| Formula | Symmetry | Case | Theory | Remark | Result | experimental value |
|---|---|---|---|---|---|---|
| ordered ZnTe₀.₂₅Se₀.₅S₀.₂₅ | P-42m | - | PBEsol | - | volume 23 Å³/atom | - |
| MgSiO₃ | Imm2 | - | SevenNet-l3i5 (machine-learned potential) | - | bulk modulus 156 GPa | MgSiO3 (enstatite, orthorhombic pyroxene): bulk modulus 107.8 GPa (298 K, adiabatic, isotropic average) |
| LiCuClBr | P3m1 | (11-20) surface, 5.8 Å film | PBE | doubtful: it includes the strain energy of another functional's geometry | surface energy 0.0 J/m2 | - |
| MnFe₂Ni | P4/mmm | - | LDA | doubtful | elastic constant C11 526.5 GPa; elastic constant C12 66.52 GPa; elastic constant C13 197.1 GPa; elastic constant C33 371.7 GPa; elastic constant C44 193.5 GPa; Poisson's ratio (Hill average) 0.270 | - |
| SrPbTi₂O₆ | P4mm | Bi on the Ti site (site 2 of 2), with 12.5% bismuth | PBE | - | lattice constant a 3.891 Å; lattice constant c 9.195 Å; mean distance from the doped site to its 5 nearest neighbours 2.175 Å; change in volume per atom 10.25 % | - |
| ordered Mg₀.₅Zn₀.₅O | - | (110) slab, ~8 Å slab cut parallel to {100} of the cubic parent structure, with Sn occupying the outermost Zn sites | HSE06@PBE | - | theoretical band gap 3.3 eV | - |
| ordered In₀.₅Ga₀.₅S₀.₂₅Se₀.₇₅ | P3m1 | Br on the S site, 1 out of 4 | LDA | doubtful: the moment doesn't fit the electron count, so bands are partly filled on this k-mesh | net spin moment of the cell 0.556 μB; largest spin moment on one atom 0.082 μB | - |
| CaMnSi | P4/nmm | - | PBE | - | lattice constant a 3.937 Å; lattice constant c 7.746 Å | a = 4.194 Å (300 K, powder X-ray diffraction) |
| ordered Hf₀.₅Zr₀.₅Se₂ | C2/m | free-standing 2D crystal, 2 ML | PBE | - | theoretical band gap 0.3 eV | - |
| ordered Sn₀.₅Si₀.₂₅Ge₀.₂₅O₂ | Immm | - | PBEsol | - | formation energy -1.9 eV/atom | - |
| rhombohedral Bi | R-3m | (11-20) face, 9.2-Å-thick slab | PBE | - | work function 4.0 eV | Bi (R-3m): work function 4.17 eV (contact potential) |
| BaPb | Cmcm | (100) face, 7.9-Å-thick slab | PBE | - | density of states within about 0.2 eV of the Fermi level 0.927 states/eV per atom | - |
| hexagonal close-packed Zn | - | (0001) face, 16.2-Å-thick slab | MACE-MPA-0 (machine-learned potential) | - | surface energy 0.3 J/m2 | surface energy 0.4 J/m² (single crystal, (0001) face, 298 K, approximate value, cleavage) |
| Ti₂Pd₃ | Cmcm | (001) face, 6.8-Å-thick slab | PBE | doubtful: the cells may differ in a second way, such as a distortion that only some of them made, so their differences needn't come from the stated change | work function 4.0 eV | - |
| Cu₃TaSe₄ | P-43m | - | PBE | - | formation energy -0.5 eV/atom | - |
| NbC | I4/mmm | B on the C site, (001)-oriented, in-plane biaxial strain of +1.6%, 1 of 16 sites doped | vdW-DF-C09 | - | density of states within about 0.4 eV of the Fermi level 0.377 states/eV per atom | - |
| ordered Sn₀.₅Si₀.₅O₂ | P2₁ | (100) face, 9.3-Å-thick slab | PBE | - | mean distance to the nearest neighbour 1.701 Å; distance between the film's outermost nuclei 7.108 Å; shortest distance between two atoms 1.612 Å | - |
| ordered HfSe₁.₅S₀.₅ | P-3m1 | - | PBE+D3(BJ) | - | volume 24 Å³/atom | - |
| PbSi₅C₆ | P31m | (10-10) face, 14.4-Å-thick slab | HSE06@PBE | - | ionization energy 6.4 eV | - |
| CdZn₂S₂Se | Cm | P on the S site (site 4 of 4), with 8.33% phosphorus | PBE | doubtful: the moment doesn't fit the electron count, so bands are partly filled on this k-mesh | net spin moment of the cell 0.600 μB; largest spin moment on one atom 0.113 μB | - |
| TlTaS₃ | Pnma | (010) face, 5.2-Å-thick slab | HSE06@PBE | - | ionization energy 6.8 eV | - |
| Ba6N2BiAs | Fm-3m | - | PET-MAD-S 1.6+D3(BJ) (machine-learned potential) | - | shear modulus (Hill average) 28.08 GPa; Young's modulus (Hill average) 69.51 GPa; highest zone-centre vibration of the computed cell 353.4 cm⁻¹; Poisson's ratio (Hill average) 0.238; longitudinal speed of sound in a polycrystal 3.708 km/s; transverse speed of sound in a polycrystal 2.175 km/s | - |
| ordered Mg₀.₅Cd₀.₂₅Zn₀.₂₅O | Pmm2 | neutral O vacancy defect (site 1 of 4), 32-site supercell, all Δμ = 0 relative to the elemental phases | r2SCAN+D3(BJ)-ATM | - | formation energy 5.2 eV | - |
| SnSi3O8 | Pmmm | Sb substituting for Si (site 1 of 3), 1 in 9 | PBEsol | - | lattice constant a 2.871 Å; lattice constant b 6.304 Å; lattice constant c 6.269 Å; mean distance from the doped site to its 6 nearest neighbours 2.031 Å; change in volume per atom 5.635 % | - |